Computed values

Formula	Symmetry	Case	Method	Remark	Volume [Å³/atom]	observed
Br₂NaO₄P₃	Amm2	-	PBEsol+D3(BJ)	-	13.8	-
3R-InSe	-	biaxially strained by -1.2% in the (10-10) plane	MACE-MPA-0+D3(BJ) (machine-learned potential)	-	29.7	-
Co₃NiRu₃	R3m	-	PBEsol	-	11.8	-
Al₃GaNb₄Ru₄V₄	P-43m	-	PET-OMat-S (machine-learned potential)	-	15.3	-
Ga₄Y₅	C2/m	-	PBEsol	-	23.9	-
Y2TaNbSi2	P-4m2	-	SCAN	-	20.6	-
Al₃Pt₂	P-3m1	-2.4% [0001] uniaxial strain	MEAM (force field)	-	16.0	-
B2 MnPd	-	biaxially strained by +2.4% in the (001) plane	LDA	not the ground state	14.0	unstrained MnPd (Pm-3m): volume 15.63 Å³/atom (diffraction)